Calculated properties

crystal	space group	case	expt.	functional	remark	result
HfRh3	Pm-3m	-	a = 3.912 Å (Cu3Au type)	DFT-LDA	-	lattice constant a 3.864 Å
rock-salt PbTe	Fm3̄m	-	bulk modulus = 40.1 GPa	DFT-LDA	-	bulk modulus 49 GPa
Ba₆BiB₃S₁₂	P2₁/c	-	volume = 25.68 Å³/atom (293 K, diffraction)	DFT (PBEsol)	-	volume 24.6 Å³ per atom
tetragonal BiOBr	-	-	a = 3.926, c = 8.103 Å (PbFCl type, 298 K)	rev-vdW-DF2	-	lattice constant a 3.944 Å; lattice constant c 8.202 Å
tetragonal LaOCl	P4/nmm	on the r2SCAN structure	-	LC-ωPBE	-	calculated least direct gap 10.99 eV
Mn3O4	I41/amd	-	bulk modulus = 137 GPa (hausmannite, powder, isothermal, K' assumed 4, diamond anvil cell XRD)	RPBE, Reuss's bound, as under hydrostatic pressure	-	bulk modulus 90 GPa
HfAg	P4/nmm	-	-	optB86b-vdW	-	volume 19.1 Å³ per atom
orthorhombic ZnSb	-	-	-	optB88-vdW	-	elastic constant C33 86.2 GPa; elastic constant C44 19.1 GPa; elastic constant C66 30.1 GPa
WCl₆	R3̄	-	a = 6.09, c = 16.68 Å (α)	r2SCAN+rVV10	-	lattice constant a 6.054 Å; lattice constant c 16.627 Å
ceria (CeO2)	Fm-3m	-	formation enthalpy = -1090 kJ/mol, or -3.766 eV/atom (298 K)	HSEsol	-	energy of formation -3.61 eV per atom
D022 VNi3	I4/mmm	-	-	vdW-DF2	-	spin moment of V 0.00 μB; spin moment of Ni 0.00 μB
CaTe₂O₅	P2₁/c	-	-	HSE06 hybrid DFT	-	lattice constant a 9.556 Å; lattice constant b 5.808 Å; lattice constant c 11.063 Å; cell angle β 114.26 degrees
Rb₂ZrF₆	P3̄m1	-	-	RPBE	without LO-TO splitting	top optical phonon 536 cm⁻¹
LuCoC₂	Amm2	-	a = 3.423, b = 4.489, c = 5.992 Å (orthorhombic CeNiC2-type, 298 K, Amm2 setting, single crystal XRD, on the paper's own axes)	r2SCAN+D4	-	lattice constant a 3.419 Å; lattice constant b 4.436 Å; lattice constant c 5.900 Å
CsB₃O₅	P2₁2₁2₁	-	optical gap = 7.42 eV (absorption edge)	B3LYP	-	calculated least direct gap 7.17 eV
spinel Sn3N4	Fd-3m	-	-	DFT-LDA	-	elastic constant C33 282 GPa; elastic constant C44 136 GPa; elastic constant C66 136 GPa